Computed values

Q: What does rVV10 give for C14H14N4O6 in P-1 (-1.2% uniaxial strain along [010])?
A: The calculated smallest direct gap is 1.878 eV.

Q: What does BEEF-vdW give for Li4Sr4As3P in Pm, no. 6?
A: The m_h* (harmonic average over directions) is 0.334 m₀.

Q: What does DFT (r2SCAN) give for CoAgInBi in Pmn21 (-1.5% uniaxial strain along [100])?
A: The longest In bond length in the first coordination shell is 2.825 Å and the average transverse strain is 0.649 %.

Q: What does HSE06+D3(BJ) give for Hf3Sn2Se7Te3 in P3m1, no. 156?
A: The DOS near E_F (about ±0.4 eV) is 0.097 states/eV per atom.

Task: estimate the BEEF-vdW result for La2NiO4 in I4/mmm (remark: not the ground state).
Answer: magnetization M 0.18 μB/atom

In the lab, FePt (P4/mmm) shows a net moment of 1.7 μB/atom.
Task: estimate the DFT-PBEsol result for L10 iron platinum in P4/mmm, no. 123.
Answer: magnetization M 1.60 μB/atom

Q: What does SevenNet-0 (machine-learned potential) give for MnIr2Al4 in R-3m, no. 166?
A: The G_H is 45.26 GPa, the Hill Young's modulus E_H is 124.6 GPa, the elastic stiffness coefficient c11 is 248.0 GPa, the elastic stiffness coefficient c12 is 143.7 GPa, the elastic stiffness coefficient c13 is 128.7 GPa and the elastic stiffness coefficient c33 is 222.8 GPa.

Q: What does MACE-MPA-0 (machine-learned potential) give for InAl4PAs4 in R3m, no. 160 (remark: without LO-TO splitting)?
A: The highest-frequency Γ mode without LO–TO splitting is 413 cm-1.

Q: What does HSE06@PBE give for a sheet of AgAs2BiSe6 (on the lattice of AgP2BiSe6)?
A: The calculated band-gap energy is 1.58 eV.

Task: estimate the DFT (r2SCAN) result for YAlTa2O8 in I-4, no. 82.
Answer: CBM effective mass 1.33 m₀

Task: estimate the DFT-PBEsol result for Ta2CrMo in P4/mmm.
Answer: mean atomic volume 15.4 Å³ per atom

Task: estimate the DFT-PBEsol result for Cd3Zn2STe4 in Cm, no. 8.
Answer: B_0 48 GPa

Q: What does DFT (LDA) give for Sc3InAl2N6 in Amm2, no. 38?
A: The calculated smallest direct gap is 0.690 eV.

In the lab, C22H12S2 (P21) shows a volume of 10.66 Å³/atom (293 K, diffraction).
Task: estimate the SevenNet-0+D3(BJ) (machine-learned potential) result for C22H12S2 in P21.
Answer: mean atomic volume 9.9 Å³ per atom

Experiment gives CH3N3O2S (P-1) a volume of 11.45 Å³/atom (120 K, diffraction).
Q: What does HSE06+D3 give for CH3N3O2S in P-1?
A: The mean atomic volume is 11.4 Å³ per atom.

Task: estimate the DFT-PBEsol result for Mn3P in I-4, no. 82 (+0.8% [001] uniaxial strain).
Answer: magnetization M 0.19 μB/atom

Q: What does MEAM (force field) give for NiPt in Pmma, no. 51 (pressurized to 9 GPa)?
A: The mean atomic volume is 12.6 Å³ per atom.

Q: What does hybrid DFT (HSE06) give for Mn2Se3 in R-3c?
A: The magnetization M is 0.00 μB/atom.

Task: estimate the DFT-PBEsol result for NaFeF6 in R-3, no. 148 (remark: doubtful).
Answer: CBM effective mass 5.28 m₀

Task: estimate the DFT (r2SCAN) result for V3Co4Si in Pmmm.
Answer: formation enthalpy -0.29 eV per atom

Task: estimate the PBEsol+DMFT result for Ni3Co in P63/mmc, no. 194 (-1.2% (0001) biaxial strain).
Answer: max. long-lived d moment (PM state) 1.174 μB, largest equal-time local magnetic moment of any d shell 1.710 μB and quasiparticle mass enhancement 2.426

Task: estimate the BEEF-vdW result for Mn3Co4Ge in P4/mmm, no. 123.
Answer: magnetization M 1.64 μB/atom

Q: What does DFT-PBEsol give for CsKRhF6 in P3m1?
A: The magnetization M is 0.11 μB/atom.

Q: What does DFT-PBEsol give for SnNi4S4 in I-42m, no. 121?
A: The DOS near E_F (about ±0.2 eV) is 0.751 states/eV per atom, the elastic stiffness coefficient c11 is 141.6 GPa, the elastic stiffness coefficient c12 is 79.43 GPa, the elastic stiffness coefficient c13 is 88.49 GPa, the elastic stiffness coefficient c33 is 186.7 GPa and the elastic stiffness coefficient c44 is -0.01 GPa.